According to GGA-PBEsol, Ti6AlSn (space group P4/mmm) has a softest optical mode frequency at q = 0 (negative if unstable) of 119.2 cm-1.
At the HSE level, mercuric fluorosilicate (HgSiF6) (space group R-3) shows an electron effective mass m* of 0.70 m_e.
At the HSE level, rock-salt hafnium(IV) carbide (ε_[110] = +1%, uniaxial) shows a density of states within about 0.2 eV of the Fermi energy of 0.097 states/eV per atom, a total energy per atom referenced to zero strain of 1.695 meV per atom and a uniaxial tensile stress (negative in compression) of 4.451 GPa.
At the GGA-PBEsol level, Mg2BeP2 (space group P3m1) shows a mean atomic volume of 17.5 Å³ per atom.
According to r2SCAN+SOC, V3MoRu2 (space group P4/mmm) has an E_form of -0.29 eV atom⁻¹.
According to GGA-PBEsol, cubic spinel cadmium indium oxide (biaxial ε_∥ = -2.4%, (111) plane) has a calculated energy band gap of 0.99 eV.
According to GGA-PBEsol, ReNiB2 (space group Amm2) (remark: without LO-TO splitting) has a highest-frequency Γ mode without LO–TO splitting of 697 cm-1.
According to HSE06+BSE, GaAlN2 (space group P4/nmm) has a refractive index at λ = 589 nm from the Bethe–Salpeter equation of 2.437.
At the vdW-DF-cx level, Ba6SrCa2Zn3 (space group Cmm2) shows a calculated energy band gap of 0.00 eV.
At the DFT-LDA level, barium metatantalate (BaTa2O6) (space group P-31m) (biaxial ε_∥ = -3%, (11-20) plane) shows a calculated lowest direct bandgap of 4.363 eV. When unstrained BaTa2O6 (tetragonal, P4/mbm) is measured, the band gap is 3.8 eV.
At the SevenNet-0 (machine-learned potential) level, ScSbF6 (space group C2/m) (remark: without LO-TO splitting) shows a highest-frequency Γ mode without LO–TO splitting of 529 cm-1.
At the GGA-PBEsol level, Fe5SiAs (space group P4/mmm) shows a softest optical mode frequency at q = 0 (negative if unstable) of 101.9 cm-1.
At the GGA-PBEsol level, Pb3SnSe4 (space group Cmmm) shows an E_form of -0.51 eV atom⁻¹.
According to MACE-MPA-0 (machine-learned potential), yttrium monoaluminate (YAlO3) (space group P3m1) (biaxial ε_∥ = -3%, (0001) plane) has a total energy per atom referenced to zero strain of 26.71 meV per atom and a half-trace of the in-plane stress tensor (compression negative) of -11.36 GPa.
At the HSE level, Na2Fe2OTe2 (space group I4/mmm) shows a total magnetic moment per atom of 1.14 μB per atom.
According to evGW@r2SCAN, YBiO2I2 (space group P4mm) (biaxial ε_∥ = +2%, (001) plane) has a calculated energy band gap of 3.36 eV.
At the PET-OMat-S (machine-learned potential) level, Cd4HgS4Te (space group Imm2) (biaxial ε_∥ = +1%, (001) plane) (remark: without LO-TO splitting) shows a highest-frequency Γ mode without LO–TO splitting of 253 cm-1.
At the r²SCAN level, YPd2Ge2 (space group I4/mmm) shows a unit cell dimension a of 4.242 Å, a unit-cell parameter c of 10.12 Å, a mass density of 8.154 g/cm3, a mean nearest-neighbour distance of 2.615 Å, a smallest first-neighbour distance of yttrium of 3.235 Å and a longest Y bond length in the first coordination shell of 3.301 Å.
According to r²SCAN, ScCu3AuSn (space group R3m) has a mass density of 9.533 g/cm3, a mean nearest-neighbour distance of 2.621 Å, a unit cell dimension a of 4.941 Å, a unit-cell parameter c of 13.62 Å, an average distance between Cu and its 6 nearest neighbours of 2.541 Å and an average distance between Au and its 6 nearest neighbours of 2.682 Å.
At the HLE16 level, KSrHgBi (space group F-43m) shows a mean high-frequency relative permittivity of 13.47, a long-wavelength index of refraction (isotropic average) of 3.670 and a birefringence (n_e − n_o) of 0.000.
According to r²SCAN, InGa3P3As (space group R3m) (at the lattice parameters of InGa3P3Sb) has a mean nearest-neighbour distance of 2.458 Å and a ⟨d⟩ from the As site to its 4 NNs of 2.560 Å.
According to PET-OMat-S (machine-learned potential), MnPt (space group Pmma) (remark: doubtful: it relaxed to a cell whose proportions differ from the given one's by over 8%) has a mean atomic volume of 15.2 Å³ per atom. In experiments on MnPt (P4/mmm), the volume is 13.79 Å³/atom (diffraction).
At the M11-L level, BeCdPo2 (space group Pmn21) shows a calculated energy band gap of 1.79 eV.
At the rVV10 level, MoSTe (space group Cm) (remark: without LO-TO splitting) shows a highest-frequency Γ mode without LO–TO splitting of 385 cm-1.